TlNbO3 [Pbcm] by HSE06 hybrid DFT -> computed E_gap 4.2 eV
Si2CO6 [C222] by r2SCAN meta-GGA -> average volume per atom 11 Å³/atom
monoclinic Ir2PtNiSi4 (iridium platinum nickel silicide) [Pm, #6], -0.8% biaxial strain in the (100) plane by DFT (PBE) -> length of lattice vector a 5.402 Å, b-axis lattice constant 3.491 Å, c-axis length 6.001 Å, ρ_calc 11.01 g/cc, average nearest-neighbor distance 2.388 Å, minimum first-shell distance around Ir 2.379 Å
rhombohedral Ru-Co-In-Al compound Ru2Co4InAl [R-3m, #166] by DFT (PBE) -> maximum atom-resolved spin moment 1.542 μ_B
tetragonal MgZnO2 (magnesium zinc oxide) [P-4m2, #115], -1.2% biaxial strain in the (001) plane by rigid-ion Morse (force field) -> average volume per atom 12 Å³/atom
SrHfBi2Sb4 [P4/mmm] by revPBE (remark: doubtful: the k-mesh, or the interpolation on it, may be too coarse) -> DOS at the Fermi level 0.723 states/eV per atom
MnCoNi2 [Pmmm] by PET-OMat-S (machine-learned potential) -> polycrystalline shear modulus in the Voigt-Reuss-Hill approximation 70.70 GPa, Young's modulus (Voigt–Reuss–Hill average) 184.4 GPa
orthorhombic HfPtSi4 (hafnium platinum silicide) [Amm2, #38], at 4 GPa by DFT (PBE) -> length of lattice vector a 4.335 Å, b-axis lattice constant 3.492 Å, c-axis length 11.92 Å, ρ_calc 8.942 g/cc, average nearest-neighbor distance 2.578 Å, mean bond length between the Pt site and its 10 nearest neighbours 2.689 Å
cubic AlGe2TaO6 [Fm-3m, #225], at 7.5 GPa by DFT-LDA -> computed E_gap 2.0 eV
orthorhombic Ba4Mg2In2Si3Ge [Fmm2, #42], +0.5% uniaxial strain along [001] by DFT (PBEsol) -> longest center-to-vertex distance in the Ba coordination polyhedron 3.648 Å, mean strain normal to the load axis -0.117 %
rhombohedral Ti5C2N3 [R-3m, #166], -2% biaxial strain in the (0001) plane by DFT (PBEsol) -> length of lattice vector a 2.938 Å, c-axis length 37.17 Å, ρ_calc 5.475 g/cc, average nearest-neighbor distance 2.088 Å, minimum first-shell distance around Ti 2.081 Å, longest center-to-vertex distance in the Ti coordination polyhedron 2.123 Å
monoclinic TaVO5 (tantalum vanadium oxide) [Pm, #6], at 6 GPa by DFT (PBE) -> harmonic average of the effective mass of holes over crystal directions 1.734 mₑ
trigonal In2GaAlN4 (indium gallium aluminum nitride) [P3m1, #156], +0.5% biaxial strain in the (11-20) plane by GFN1-xTB (tight binding) -> average volume per atom 15 Å³/atom
tetragonal Al4AsSb3 [I-42m, #121], +2.4% biaxial strain in the (001) plane by DFT (PBEsol) -> harmonic average of the effective mass of holes over crystal directions 0.160 mₑ, ΔE vs. the undeformed cell 7.946 meV atom⁻¹, direction-averaged in-plane stress σ_ip (positive for tension) 1.894 GPa
orthorhombic W-Pt-Ni compound W2PtNi [Pmmm, #47] by DFT (PBE) -> frequency of the lowest Γ-point optical mode (negative values denote imaginary frequencies) 83.90 cm-1
Nowotny–Juza LiMgAs, -0.75% uniaxial strain along [001] by GW (G₀W₀@PBE) -> computed E_g (direct) 2.537 eV
rhombohedral Ga4Al3P7 (gallium aluminum phosphide) [R3m, #160] by DFT-LDA -> electron band mass 0.37 mₑ
SnS2, sheet by DFT (PBEsol) -> average in-plane Young's modulus of the sheet 70.20 N/m
orthorhombic Ni2AlAs (nickel aluminum arsenide) [Pmc2_1, #26], +3% biaxial strain in the (100) plane by r2SCAN+rVV10 -> density of electronic states g(E) within roughly 0.2 eV on either side of the Fermi level 0.354 states/eV per atom
tetragonal BaPd2PGe [P4mm, #99] by PET-MAD-S 1.6 (machine-learned potential) (remark: without LO-TO splitting) -> highest phonon wavenumber at q = 0 (without LO–TO splitting) 229 cm-1
Mg4HfSnO8 [C2/m] by MACE-MPA-0 (machine-learned potential) (remark: without LO-TO splitting) -> highest phonon wavenumber at q = 0 (without LO–TO splitting) 644 cm-1
cubic tungstia [Pm-3m, #221] by DFT-LDA -> polycrystalline shear modulus in the Voigt-Reuss-Hill approximation 136.1 GPa, Young's modulus (Voigt–Reuss–Hill average) 347.8 GPa, second-order elastic constant C11 678.4 GPa, second-order elastic constant C12 52.08 GPa, second-order elastic constant C44 71.84 GPa
cubic Pd-Pt-Mn compound PdPtMn2 [F-43m, #216] by MACE-MPA-0 (machine-learned potential) (remark: not the ground state) -> heat of formation -0.1 eV atom⁻¹
δ-hafnium(III) nitride by MACE-MPA-0 (machine-learned potential) -> bulk modulus B 283 GPa; vs expt.: bulk modulus = 260 GPa
monoclinic Mg2MnSe3 (magnesium manganese selenide) [C2/m, #12], -1% biaxial strain in the (100) plane by DFT (PBEsol) -> total magnetic moment per atom 0.0 μ_B/atom
InB5N4P2 [Cm] by PBE+D3 (remark: doubtful: it includes the strain energy of another functional's geometry) -> heat of formation -0.2 eV atom⁻¹
monoclinic InGaAs2 (indium gallium arsenide) [Cm, #8] by DFT (PBE) -> average volume per atom 27 Å³/atom
tetragonal BaTiO3 [P4mm] by DFT (PBEsol) (remark: doubtful) -> harmonic average of the effective mass of holes over crystal directions 1.153 mₑ
trigonal GaAlN2 (gallium aluminum nitride) [P3m1, #156], -0.8% biaxial strain in the (11-20) plane by DFT (PBE) -> static relative permittivity 10
face-centered cubic palladium by SCAN -> second-order elastic constant C44 65.92 GPa, Poisson's ratio (Hill) 0.399, longitudinal acoustic velocity (polycrystalline average) 4.639 km s⁻¹, polycrystalline shear wave velocity 1.904 km s⁻¹, Debye temperature Θ_D from the average sound velocity 261.4 K; vs expt.: C44 = 71.73 GPa (cubic, single crystal, 300 K), Poisson's ratio = 0.39 (fcc), longitudinal speed of sound = 4.68 km/s (polycrystal), transverse speed of sound = 2.005 km/s (cubic, 0 K), Debye temperature = 274 K (low-temperature value)
monoclinic Nb6C5 by LAK -> density of electronic states g(E) within roughly 0.4 eV on either side of the Fermi level 0.334 states/eV per atom
orthorhombic Nb2FeGe4 (niobium iron germanide) [Cmcm, #63] by DFT (PBE) -> total magnetic moment per atom 0.4 μ_B/atom